{"compound": "Ir2 La1 Sn2", "space_group": "I4/mmm", "system": "lattice parameters set to LaIr2Ga2 values", "method": "optB86b-vdW", "electronic DOS in a window of about ±0.2 eV centered on the Fermi energy [states/eV per atom]": 0.578}
{"compound": "FeSbO4", "space_group": "I41md", "system": "-1.2% biaxial strain in the (001) plane", "method": "HSE06", "remark": "doubtful: the result may have an error that comes from the set-up or the analysis", "highest spin magnetic moment among all atomic sites [μB]": 4.154}
{"compound": "C1 Ge1 Si5 Sn1", "space_group": "P222", "system": "+1.5% [001] uniaxial strain", "method": "PBEsol", "volume [Å³/atom]": 19.0}
{"compound": "Pb6 S2 Se1 Te3", "space_group": "Pmmm", "system": "ε_biax = +0.75% in the (001) plane", "method": "PBEsol", "volume [Å³/atom]": 30.5}
{"compound": "Ne (neon)", "space_group": "Fm-3m", "system": "at a pressure of 4 GPa", "method": "r²SCAN+rVV10", "volume [Å³/atom]": 12.1}
{"compound": "antipolar orthorhombic zirconia", "system": "applied [010]–[001] shear of +1.5%", "method": "GW (G0W0 from r²SCAN)", "calculated bandgap [eV]": 5.30, "experiment": "unstrained ZrO2 (P21/c): band gap 5.5 eV"}
{"compound": "Ge3 H3 O6 Y1", "space_group": "R3m", "method": "r2SCAN", "theoretical density [g/cm³]": 3.541, "⟨d_NN⟩ [Å]": 1.413, "unit-cell parameter a [Å]": 11.80, "lattice constant c [Å]": 4.736, "average Y-site bond length (6 nearest neighbors) [Å]": 2.292}
{"compound": "MgZnO2", "space_group": "C2/m", "system": "at 16 GPa", "method": "rigid-ion Morse (force field)", "volume [Å³/atom]": 8.6}